| Compound | Symmetry | System | Functional | Remark | Result | observed |
|---|---|---|---|---|---|---|
| Au1 Nb1 Ti1 | #164 | - | OFR2 | - | formation energy -0.26 eV per atom | - |
| Cl1 H1 Na2 O1 | #11 | - | PBEsol | - | mean electronic relative permittivity 2.516; long-wavelength refractive index (mean over directions) 1.586 | - |
| Nb1 O8 Si2 Y1 | #82 | - | HSE06 | - | calculated band gap 4.22 eV | - |
| ZrIr2Zn | P4/mmm | +0.75% biaxial strain in the (110) plane | r2SCAN | - | lattice constant a 4.175 Å; lattice constant c 3.592 Å; density 14.35 g/cm³; mean distance to the nearest neighbour 2.754 Å; shortest distance from Zr to its first shell of neighbours 2.754 Å; longest distance from Zr to its first shell of neighbours 2.972 Å | - |
| As1 Ga4 In3 P6 | #160 | +3% isotropic strain within the (0001) plane | GFN1-xTB (tight binding) | - | volume 24.9 Å³ per atom | - |
| wurtzite-stannite copper zinc silicon sulfide | - | +1.5% isotropic strain within the (001) plane | PBEsol+U | - | calculated smallest direct gap 1.621 eV | unstrained Cu2ZnSiS4 (wurtz-stannite, Pmn21): smallest direct gap 3.32 eV (300 K) |
| Li2 Se5 Sr2 Th1 | #12 | - | r2SCAN | without LO-TO splitting | highest zone-center phonon 373 cm⁻¹ | - |
| Pt2 Rh1 Zn1 | #119 | - | TM | - | density of states within about 0.2 eV of the Fermi level 1.235 states/eV per atom; mean Fermi velocity 2.136 10⁵ m/s | - |
| Au1 Mg1 Zn2 | #139 | - | r2SCAN | - | phonon-limited resistivity at 300 K 6.9 μΩ cm | - |
| Nb2 Pd1 Ti3 | #123 | - | PET-MAD-S 1.6 (machine-learned potential) | - | shear modulus (Hill average) 32.73 GPa; Young's modulus (Hill average) 90.36 GPa; elastic constant C11 164.6 GPa; elastic constant C12 136.7 GPa; elastic constant C13 96.59 GPa; elastic constant C33 154.9 GPa | - |
| As1 Cs2 P1 Si1 | #46 | - | r2SCANh | - | calculated band gap 2.03 eV | - |
| Bi1 Br6 Mg1 Tl1 | #149 | - | r2SCAN | - | lowest optical phonon at the zone centre (negative if imaginary) 21.76 cm⁻¹ | - |
| Ag1 Ca1 | #63 | - | AM05 | - | formation energy -0.28 eV per atom | formation enthalpy -0.29 eV per atom (by solution calorimetry) |
| Ge2 Mg3 Pt1 Zn3 | #189 | - | HSE06 | - | formation energy -0.34 eV per atom | - |
| Cu1 N1 Nb3 | #221 | - | rMS-RPBEl | - | density of states within about 0.2 eV of the Fermi level 0.857 states/eV per atom | - |
| Pd3 Pt2 | #139 | - | PBEsol | - | lowest optical phonon at the zone centre (negative if imaginary) 68.20 cm⁻¹ | - |
| Ag1 Cu1 Nb3 | #107 | - | r2SCAN | - | density 8.968 g/cm³; mean distance to the nearest neighbour 2.761 Å; mean distance from Cu to its 14 nearest neighbours 2.947 Å; mean distance from Ag to its 14 nearest neighbours 2.979 Å | - |
| La4Ga2Si3Ge3 | C2 | - | HISS | - | calculated band gap 0.00 eV | - |
| Cs1 H2 I1 S1 | #51 | - | HSE06 | doubtful: it relaxed to a cell whose proportions differ from the given one's by over 8% | calculated smallest direct gap 4.801 eV; hole mass (harmonic mean over directions) 1.969 m_e | - |
| Ba1 P2 Pd2 | #139 | - | PBEsol | - | phonon-limited resistivity at 300 K 68.4 μΩ cm | - |
| Cd3 Hg3 S1 Se2 Te3 | #8 | - | PBEsol | - | transverse speed of sound in a polycrystal 1.418 km/s; elastic Debye temperature 151.9 K | - |
| InAl5As3Bi3 | P3m1 | - | SevenNet-l3i5 (machine-learned potential) | - | shear modulus (Hill average) 15.13 GPa; Young's modulus (Hill average) 40.62 GPa; elastic constant C11 59.89 GPa; elastic constant C12 30.23 GPa; elastic constant C13 32.83 GPa; elastic constant C33 80.04 GPa | - |
| B2 cobalt aluminide | #221 | +3% isotropic strain within the (111) plane | MACE-MPA-0 (machine-learned potential) | - | volume 12.1 Å³ per atom | - |
| Mg1 Pd1 Te1 | #216 | - | PET-MAD-S 1.6 (machine-learned potential) | - | volume 21.6 Å³ per atom | - |